| compound | space group | system | experiment | method | remark | result |
|---|---|---|---|---|---|---|
| FeSb (iron monoantimonide) | P63/mmc | - | - | PET-OMat-S (machine-learned potential) | - | volume per atom 17 Å^3/atom |
| Zn5Mg3S8 | Pm | Al-on-Zn substitution (site 5 of 5), on 1 of 10 sublattice sites | - | DFT-r2SCAN | - | calculated largest energy gap near the Fermi level 2.891 eV; calculated HOMO-LUMO gap 0.000 eV |
| Re7B3 | P63mc | - | - | DFT-r2SCAN | - | density of electronic states g(E) within roughly 0.4 eV on either side of the Fermi level 0.486 states/eV per atom |
| MoAsF | R3m | two-dimensional crystal, thickness of 2 layers | - | PBE+D3(BJ) | - | calculated VBM–CBM gap 0.6 eV |
| Ta3NbAs3P | C2 | Ti substituting for Nb, 1 in 4 | - | DFT-PBE | - | lattice constant a 4.861 Å; b lattice parameter 11.67 Å; unit cell dimension c 4.850 Å; average nearest-neighbor distance at the 6-coordinate dopant site 2.592 Å; atomic volume change ΔΩ/Ω_0 -0.128 % |
| Ruddlesden–Popper dipotassium nickel tetrafluoride | - | neutral vacancy on the F sublattice (2-fold site), 28-atom cell, chemical potentials of the pure elements | - | DFT-r2SCAN | doubtful: it includes the strain energy of another functional's geometry | formation enthalpy 5.6 eV |
| PbSnS2 | P4/mmm | (110) facet, 8.8-Å-thick slab | - | DFT-HSE06 | - | IP 3.9 eV |
| InSc5N6 | C2/m | - | - | DFT-PBE | - | orientationally averaged effective hole mass (harmonic average) 0.481 m_e |
| InGaSe2 | P63mc | sheet, 2 layers | - | PBE+D3(BJ) | doubtful | electron affinity (EA) 4.3 eV |
| Sn3S2Se4 | P3m1 | Bi-on-Se substitution (site 3 of 4), dopant: Bi, 25% | - | PBE+D3(BJ) | - | calculated HOMO-LUMO gap 0.000 eV |
| GaInN2 | P3m1 | - | In0.5Ga0.5N (alloy, wurtzite, P63mc): band gap = 1.75 eV (film, 295 K, optical absorption) | DFT-PBE | - | calculated largest energy gap near the Fermi level 0.364 eV; calculated HOMO-LUMO gap 0.364 eV |
| W2ZnCdO8 | P2 | - | - | MACE-MPA-0 (machine-learned potential) | - | bulk modulus 117 GPa |